Simulation summary

Calculations on the (010) surface of sodium silver chloride Na3Ag2Cl5 [Immm] (5.5 Å film) with PBE0+D3(BJ) yield a computed band gap Eg of 4.53 eV.
Calculations on the intermetallic Li2AgSn2(001) surface [I4_1/amd] (9.9 Å film) with PBE+D3(BJ) yield a computed band gap Eg of 0.00 eV.
In experiments on bulk Li2O (Fm-3m), the band gap is 8.0 eV. Calculations on the α-lithium oxide(111) surface (16.0 Å film) with HSE06@PBE yield a computed band gap Eg of 4.32 eV.
Calculations on brucite MgH2O2 [P-3m1] with LDA yield a computed band gap Eg of 4.46 eV.
With GW (G0W0 from PBEsol), we obtain for KLiHfN2 [P-4m2] a computed band gap Eg of 2.59 eV.
In experiments on bulk NbN (Fm-3m), the band gap is 0 eV (a metal, no gap). Calculations on the zinc blende niobium nitride(110) surface [F-43m] (6.7 Å film) with PBE yield a computed band gap Eg of 0.00 eV.
Experiment gives SnS2 (P-3m1) a band gap of 2.27 eV (monolayer). Calculations on a free-standing 2D crystal of 2H-tin disulfide [P-3m1] (1 layer) with PBE0@PBE yield a computed band gap Eg of 3.09 eV.
Calculations on Ge3Si5 [Pm] with r²SCAN yield a computed band gap Eg of 0.75 eV.